Calculations on ordered Rb₀.₅Na₀.₅PbBi (P3m1) with r2SCAN meta-GGA yield a volume per atom of 38 Å³/atom. Calculations on CaIrRh₃Sr (R3m) ((11-20) plane strained biaxially by +1%) with r2SCAN meta-GGA yield a volume per atom of 19 Å³/atom. With PET-OMat-S (machine-learned potential), we obtain for SmPtGe (Cmcm) a volume per atom of 21 Å³/atom. Calculations on Br₅ClRb₂Zr (I4mm) with optB88-vdW yield a volume per atom of 33 Å³/atom. Calculations on S₈SnTi₂Zr (P2) with rev-vdW-DF2 yield a volume per atom of 21 Å³/atom. Calculations on CaScMg4Cu4 (P-1) with HSE06 hybrid DFT yield a volume per atom of 20 Å³/atom. Experimentally, EuHg (Pm-3m) has a volume of 29.21 Å³/atom (diffraction). With r2SCAN meta-GGA, we obtain for EuHg (Pm-3m) (starting from the orthorhombic Pnma phase) a volume per atom of 29 Å³/atom. In experiments on unstrained Mg2As2O7 (C2/m), the volume is 11.77 Å³/atom (diffraction). Calculations on thortveitite-type magnesium diarsenate (under uniaxial strain of +1% in the [010] direction) with r2SCAN meta-GGA yield a volume per atom of 12 Å³/atom.